DFT results

When HfMoSi (Pnma) is calculated with MACE-MPA-0 (machine-learned potential), the formation energy per atom is -0.7 eV atom⁻¹.

We ran DFT (LDA) on MoSe$_6$Te$_2$W$_3$ (P3m1, No. 156) (+1.5% biaxial strain in the (0001) plane) and found that its electron band mass is 0.57 m₀.

We ran DFT-PBEsol on Cu2O (Pn-3m) and found that its calculated direct band gap is 0.550 eV. When it is measured, the band gap is 2.17 eV (cuprite, single crystal, 1.2 K, optical absorption).

We ran r2SCAN+rVV10 on Ag$_2$Ga$_2$SSe$_3$ (P3m1, No. 156) (on the lattice of In2Ga2SSe3) and found that its average DOS within approximately ±0.2 eV of the Fermi level is 0.391 states/eV per atom.

We ran DFT-PBEsol on Al$_6$AuLa$_2$Pt (Cm, No. 8) (at 4 GPa) and found that its mean atomic volume is 20 A^3/atom.

We ran MACE-MPA-0 (machine-learned potential) on NaLaTi$_2$O$_6$ (sodium lanthanum titanate) (P4/mmm, No. 123) (+3.38% shear strain between [110] and [001]) and found that its E$_{strained}$ − E$_{unstrained}$ is 3.669 meV/atom and its shear stress is 2.895 GPa.

When Al$_2$Li$_3$ (R-3m, No. 166) (+3.6% biaxial strain in the (11-20) plane, other dimensions held) is calculated with DFT (r2SCAN), the average DOS within approximately ±0.2 eV of the Fermi level is 0.189 states/eV per atom, the E$_{strained}$ − E$_{unstrained}$ is 11.55 meV/atom and the average in-plane stress (σ$_{xx}$ + σ$_{yy}$)/2 (tensile > 0) is 3.234 GPa.

When BrPRu$_2$S$_2$ (P2$_1$, No. 4) (+1.5% biaxial strain in the (001) plane) is calculated with DFT (LDA), the unit-cell parameter a is 5.787 Å, the lattice parameter b is 5.754 Å, the cell parameter along the c axis is 5.714 Å, the crystallographic density D$_x$ is 6.584 g/cm3, the mean nearest-neighbour distance is 2.261 Å and the shortest center-to-vertex distance in the Br coordination polyhedron is 2.464 Å.